{"formula": "TiSn2", "sg": "#70", "case": "(010) slab, film thickness 4.8 Å", "xc": "DFT (PBEsol)", "electronic DOS in a window of about ±0.2 eV centered on the Fermi energy [states/eV per atom]": 0.794}
{"formula": "SrNi4In2", "sg": "#140", "case": "(101) slab, film thickness 11.0 Å", "xc": "r²SCAN+rVV10", "work function Φ [eV]": 3.61}
{"formula": "Ru2CoAl3", "sg": "#123", "xc": "r²SCAN+SOC", "electronic DOS in a window of about ±0.2 eV centered on the Fermi energy [states/eV per atom]": 0.597}
{"formula": "LiSrP", "sg": "#187", "case": "Bi_Sr, on 1 of 8 sublattice sites", "xc": "optPBE-vdW", "remark": "doubtful: it includes the strain energy of another functional's geometry", "ΔE_sub [eV]": 2.46}
{"formula": "K3InF4", "sg": "#160", "xc": "TASK", "reciprocal of the direction-averaged inverse hole effective mass [m₀]": 1.126}
{"formula": "CaTiO3", "sg": "#148", "case": "(10-11) slab, film thickness 13.1 Å", "xc": "HSE06 hybrid DFT", "theoretical energy gap [eV]": 5.05, "experiment": "bulk CaTiO3 (orthorhombic perovskite, Pnma): band gap = 3.5 eV"}
{"formula": "monoclinic ZrO2", "sg": "#14", "case": "(001) slab, film thickness 10.4 Å", "xc": "HSE06@PBE", "E_vac − E_VBM [eV]": 8.25}
{"formula": "HfZrTa2Si2", "case": "(100) surface slab, ~8 Å thick, outermost Ta replaced by Ti", "xc": "HISS", "theoretical energy gap [eV]": 0.00}
{"formula": "Si7C4Ge3", "sg": "#1", "case": "V_Si^{0} (site 2 of 7), 28-site supercell, all Δμ = 0 relative to the elemental phases", "xc": "MS0", "remark": "doubtful: it includes the strain energy of another functional's geometry", "formation energy [eV]": 1.34}
{"formula": "SnSSe", "sg": "F-43m", "case": "(110) surface, 9.4 Å film", "xc": "DFT-LDA", "CBM depth below vacuum [eV]": 5.31}
{"formula": "Cs3RbK2Bi2", "sg": "P3m1", "case": "neutral F interstitial, 32-atom cell", "xc": "DFT (PBEsol)", "electronic DOS in a window of about ±0.4 eV centered on the Fermi energy [states/eV per atom]": 1.041}
{"formula": "WGe2", "sg": "I4/mmm", "case": "Si substituting for Ge, 1 in 18", "xc": "HSE06 hybrid DFT", "electronic DOS in a window of about ±0.4 eV centered on the Fermi energy [states/eV per atom]": 0.144}
{"formula": "NiZnGa", "sg": "#131", "case": "Zn_Ni^{0}, 24-site supercell, all Δμ = 0 relative to the elemental phases", "xc": "DFT (PBEsol)", "formation energy [eV]": 1.41}
{"formula": "LiMgN", "sg": "#216", "case": "Cd_Li, on 1 of 16 sublattice sites", "xc": "Hartree-Fock", "theoretical largest eigenvalue gap in the neighborhood of the Fermi level [eV]": 7.798, "theoretical electronic gap between occupied and empty levels [eV]": 0.000, "experiment": "undoped LiMgN (alloy, Fm-3m): band gap = 3.2 eV (photoacoustic spectroscopy)"}
{"formula": "Ni9Al3C", "sg": "P4/mmm", "case": "Pb substituting for Al (site 1 of 2), 8.33% Pb", "xc": "vdW-DF-cx", "remark": "doubtful: the average over energy may be far from the value at the Fermi level itself, and can even change the other way", "electronic DOS in a window of about ±0.4 eV centered on the Fermi energy [states/eV per atom]": 0.608}
{"formula": "La2AsTe", "sg": "#123", "case": "Te_As^{0}, 32-site supercell, all Δμ = 0 relative to the elemental phases", "xc": "OFR2", "remark": "doubtful: it includes the strain energy of another functional's geometry", "formation energy [eV]": -0.36}
{"formula": "IrGaGe2", "sg": "#63", "case": "(110) slab, film thickness 10.7 Å", "xc": "DFT-LDA", "electronic DOS in a window of about ±0.2 eV centered on the Fermi energy [states/eV per atom]": 0.306}
{"formula": "TiAlV2C4", "sg": "#12", "xc": "r²SCAN-L", "remark": "doubtful: it includes the strain energy of another functional's geometry", "formation energy [eV/atom]": -0.46}
{"formula": "TaMoN2", "sg": "#187", "case": "(11-20) slab, film thickness 7.2 Å", "xc": "DFT (PBEsol)", "theoretical energy gap [eV]": 0.00}
{"formula": "In2S2Se", "case": "Sb_Se in a sheet, 25% Sb doping", "xc": "DFT (PBEsol)", "remark": "doubtful", "net spin magnetization integrated over the cell [μ_B]": 0.333, "largest local spin magnetic moment μ_spin [μ_B]": 0.097}
{"formula": "La3RhIn3Sn2", "sg": "P31m", "case": "neutral He interstitial, 27-atom cell, from the pure elements", "xc": "r²SCAN+SOC", "remark": "doubtful: it includes the strain energy of another functional's geometry", "formation energy [eV]": 1.46}
{"formula": "orthorhombic perovskite ScCrO3", "case": "(001) slab, film thickness 7.5 Å", "xc": "HISS", "remark": "not the ground state; doubtful: it includes the strain energy of another functional's geometry", "surface formation energy [J/m^2]": 1.96}
{"formula": "Cs3KRb2S6", "sg": "#44", "xc": "PBEsol+D3(BJ)", "reciprocal of the direction-averaged inverse hole effective mass [m₀]": 1.928, "maximum phonon frequency at Γ (simulation cell) [1/cm]": 486.4, "ΔE_mix vs. Imm2 CsRbS2 and Imm2 CsKS2 [meV per atom]": -0.473}
{"formula": "LaIn2BiSe4", "sg": "#10", "xc": "GW (G0W0@r²SCAN)", "theoretical energy gap [eV]": 0.41}